First-principles data

Compound  Space group  System  Method  Remark  Result  measured
trigonal InB₂AsSb₂  P3m1  -  DFT (PBEsol)  without LO-TO splitting  ω_max(Γ) 616 1/cm  -
tetragonal Au₅SiP  P4/mmm  -  DFT (PBEsol)  -  bulk elastic modulus 138 GPa  -
trigonal TiSi₂Se₆  P3̄1m  -  HISS  -  bulk elastic modulus 97 GPa  -
tetragonal Cd₂AsAt  I4̄2d  -  DFT (PBEsol)  -  mean atomic volume 34.0 Å³ per atom  -
zinc-blende cadmium telluride  F4̄3m  -  PBEsol on HSE06 bands with spin–orbit coupling  -  isotropic average of the electron mobility at T = 300 K 1179 cm²/Vs; mean mobility of electrons parallel to the strained plane at T = 300 K 1179 cm²/Vs; electron mobility perpendicular to the strained plane at 300 K 1179 cm²/Vs; hole mobility μ_h at 300 K (averaged over directions) 87.20 cm²/Vs; μ_h (strain-plane average, 300 K) 87.20 cm²/Vs; p-type carrier mobility at 300 K, perpendicular to the plane of applied strain 87.20 cm²/Vs  electron mobility 1050 cm²/(V s) (300 K, undoped), hole mobility 100 cm²/(V s) (maximum value)
Cd3MgSTe3  P3m1  -  TASK  -  harmonic mean of the directional hole effective masses 0.387 m₀  -
monoclinic MgMn₃SeSTe₂  Pm  -  r2SCAN meta-GGA  not the ground state; without LO-TO splitting  ω_max(Γ) 302 1/cm  -
rhombohedral Ce₂PdZnO₆  R3̄  -  r2SCAN meta-GGA  without LO-TO splitting  ω_max(Γ) 538 1/cm  -
anti-rutile dititanium nitride  -  uniaxial strain ∥ [110]: -1.5%  HSE06 hybrid DFT  without LO-TO splitting  ω_max(Γ) 672 1/cm  -
cubic MgCuNiAl  F4̄3m  -  HSE06 hybrid DFT  -  calculated energy gap 0.00 eV  -
orthorhombic TiMoGe₂Si₂  Amm2  uniaxial strain ∥ [001]: +1%  DFT (PBEsol)  -  mean atomic volume 14.4 Å³ per atom  -
rhombohedral MgHg₂ZnSe₄  R3m  uniaxial strain ∥ [0001]: +2.4%  DFT (PBEsol)  -  strain energy E_s 2.998 meV/atom; uniaxial normal stress (compression negative) 1.545 GPa  -
cubic Ge₅SiN₈  F4̄3m  -  DFT-LDA  doubtful: it includes the strain energy of another functional's geometry  ΔE_f -0.47 eV atom⁻¹  -
rhombohedral NaLi₂P  R3m  -  DFT (PBEsol)  doubtful  harmonic mean of the directional hole effective masses 0.372 m₀  -
orthorhombic Co₃Al₂Ge  Cmmm  -  vdW-DF2  -  D(E) averaged from about 0.2 eV below to about 0.2 eV above E_F 0.438 states/eV per atom; spin polarization near the Fermi level 49.88 %; highest spin magnetic moment among all atomic sites 0.555 μB  -
orthorhombic Mg₂ZnSSe₂  Imm2  -  GW (G0W0@r²SCAN)  -  calculated energy gap 3.90 eV  -
monoclinic K₃Tl₂InI₆  Cm  -  DFT (PBEsol)  -  ΔE_f -1.13 eV atom⁻¹  -
cubic Zr₃CdC  Pm3̄m  -  r2SCAN meta-GGA  -  mean atomic volume 19.0 Å³ per atom  -
monoclinic Sc₃AsS₂Se₄  Cm  -  MACE-MPA-0+D3(BJ) (machine-learned potential)  -  mean atomic volume 21.6 Å³ per atom  -
monoclinic scandium phosphate (ScPO₄)  P2₁/c  -  MGGAC  -  harmonic mean of the directional hole effective masses 1.209 m₀  -
trigonal NbTiAl₁₀  P312  -  DFT (PBEsol)  -  ΔE_f -0.20 eV atom⁻¹  -
tetragonal CdZr₂Al  P4/mmm  -  PET-OMAD-S (machine-learned potential)  -  C44 73.84 GPa; polycrystalline Poisson's ratio ν (Hill average) 0.283; longitudinal sound speed in the polycrystalline material 4.864 km/s; shear sound speed (polycrystalline) 2.674 km/s; Debye temperature from elastic constants 329.1 K  -
orthorhombic GeSi₃  Cmcm  biaxial ε_∥ = -0.75%, (001) plane  r²SCAN0  -  calculated minimum direct band gap 1.872 eV  -
triclinic MgBi₄O₈  P1̄  biaxial ε_∥ = +1%, (001) plane  PET-OMAD-S+D3(BJ) (machine-learned potential)  without LO-TO splitting  ω_max(Γ) 536 1/cm  -
PtPdSi  P4/nmm  -  optB86b-vdW  -  mean atomic volume 14.7 Å³ per atom  -
tetragonal Sr₂AlSbO₆  I4/m  -  HSE06 hybrid DFT  -  calculated energy gap 4.28 eV  -
tetragonal BeZn₃O₄  I4̄2m  at p = 2.5 GPa  DFT (PBEsol)  without LO-TO splitting  ω_max(Γ) 690 1/cm  -
monoclinic Sb₂Ti₄O₁₁  C2/m  -  r2SCAN meta-GGA  -  highest Gamma-point phonon wavenumber of the calculated cell 924.5 1/cm  -
orthorhombic CsRbO₂  Imm2  -  r2SCAN meta-GGA  -  ΔE_f -1.16 eV atom⁻¹  -
rhombohedral Ca₄MgSe₅  R3̄m  -  DFT (PBEsol)  -  lowest Γ-point phonon frequency excluding acoustic modes (imaginary reported as negative) 59.10 1/cm  -
cubic Ba₃MgO  Pm3̄m  -  optB88-vdW  -  lowest Γ-point phonon frequency excluding acoustic modes (imaginary reported as negative) 45.45 1/cm  -
rhombohedral NiSnF₆  R3̄  uniaxial strain ∥ [0001]: -1%  r²SCAN-L  -  mean atomic volume 12.7 Å³ per atom  unstrained NiSnF6 (R-3): volume 13.18 Å³/atom (diffraction)